Calculated properties

We ran PET-OMAD-S (machine-learned potential) on Li₆ZnS₄ (P6₃mc) and found that its VRH shear modulus G is 12.90 GPa, its Hill-averaged Young's modulus is 34.91 GPa, its elastic modulus C11 is 56.85 GPa, its elastic modulus C12 is 42.06 GPa, its elastic modulus C13 is 20.35 GPa and its elastic modulus C33 is 77.30 GPa.
When tetragonal HfO₂ ((001) plane strained biaxially by -3.6%) is calculated with PET-MAD-S 1.6+D3(BJ) (machine-learned potential), the average volume per atom is 10.4 A^3/atom. Measurements on unstrained HfO2 (P21/c) find a volume of 11.53 Å³/atom (diffraction).
When WMoTe4 (P21/m) (+3% uniaxial strain along [100]) is calculated with PBE+D3(BJ), the longest Mo–neighbour distance in the first coordination sphere is 2.937 angstrom and the average strain perpendicular to the loading direction is -0.955 %.
When CdZnSeTe (P3m1) is calculated with PBE+D3, the calculated minimum direct energy gap is 0.679 eV.
We ran mBJ on HfSi2GeO8 (P-1) and found that its directionally averaged hole effective mass (harmonic mean) is 1.843 mₑ.
We ran EAM (force field) on Fe6Co6PtNi (P4mm) and found that its minimum optical phonon frequency ω_min at the Γ point (imaginary modes negative) is 56.22 cm⁻¹.
We ran PET-OMat-S (machine-learned potential) on Al₂GaP₂As (P3m1) and found that its average volume per atom is 21.7 A^3/atom.
We ran WC on CuGaCd (Pmmm) ((001) plane strained biaxially by -1.5%) and found that its near-Fermi-level density of states (DOS, window half-width ≈ 0.2 eV) is 0.297 states/eV per atom and its mean magnitude of the group velocity on the Fermi surface is 10.89 10⁵ m/s.
When rock-salt RbBr is calculated with DFT-PBE, the average volume per atom is 43.3 A^3/atom. In experiments on it, the volume is 40.65 Å³/atom (diffraction).
We ran DFT-r2SCAN on rock-salt RbH and found that its static relative permittivity is 7.5.
When K₄NaCl₅ (I4/m) is calculated with DFT-PBE, the calculated minimum direct energy gap is 4.984 eV.
When BN (Fmm2) ([010] axis strained by -3%, remaining dimensions unchanged) is calculated with GFN1-xTB (tight binding) (remark: without LO-TO splitting), the highest optical phonon frequency at Γ is 1255 cm⁻¹. Measurements on unstrained BN (hexagonal, AA' stacking, P63/mmc) find a highest zone-centre phonon of 1367 cm⁻¹ (infrared spectroscopy).
We ran DFT-PBEsol on NiFe (Pm-3m) and found that its average volume per atom is 11.1 A^3/atom. When NiFe (P4/mmm) is measured, the volume is 11.49 Å³/atom (diffraction).
When A15 Nb₃Sb (+1% uniaxial deformation along [110]) is calculated with DFT-PBE, the D_calc is 8.976 g/cc, the average nearest-neighbor distance ⟨dNN⟩ is 2.721 angstrom, the shortest Sb–X distance (X in the first shell) is 2.952 angstrom, the longest Sb–neighbour distance in the first coordination sphere is 2.974 angstrom and the average strain perpendicular to the loading direction is -0.302 %. In experiments on unstrained Nb3Sb (β-W, Pm-3n), the density is 9.126 g/cm³.
We ran DFT-PBEsol on CoPt₂Ni₃ (Cm) and found that its magnetic moment per atom is 0.75 μB per atom.
When Pt₅Co₄Pd (P4/m) is calculated with DFT-PBEsol, the average volume per atom is 13.5 A^3/atom.
When RuNi₂Ge (Fm3̄m) is calculated with SevenNet-l3i5 (machine-learned potential), the minimum optical phonon frequency ω_min at the Γ point (imaginary modes negative) is 107.7 cm⁻¹.
When GeSiO4 (P321) (P321 order with 62% unlike pairs) is calculated with rigid-ion Morse (force field) (remark: doubtful), the total energy with respect to the P63-ordered phase is 8.554 meV atom⁻¹.
When As2PI (P3m1) is calculated with PET-OMat-S (machine-learned potential) (remark: doubtful: it includes the strain energy of another functional's geometry), the ΔEf is 0.10 eV atom⁻¹.
When Li₂ClBr (P3m1) ((0001) plane strained biaxially by +2%) is calculated with DFT-PBEsol, the static relative permittivity is 5.0.
We ran MACE-MPA-0 (machine-learned potential) on delafossite CuAlO2 (R-3m) and found that its average volume per atom is 10.3 A^3/atom. Experimentally, it has a volume of 10.04 Å³/atom (diffraction).
We ran DFT-r2SCAN on InAuSb2 (P-4m2) and found that its Debye temperature derived from elastic moduli is 113.1 K.
We ran PBE+D2 on NaLiNb2Se6 (R3) and found that its calculated minimum direct energy gap is 0.721 eV.
When wurtzite ZnO (P6₃mc) ((112̄0) plane strained biaxially by -3%) is calculated with rigid-ion Morse (force field), the total energy per atom referenced to zero strain is 8.462 meV atom⁻¹ and the average in-plane stress (σxx + σyy)/2 (tensile > 0) is -3.417 GPa.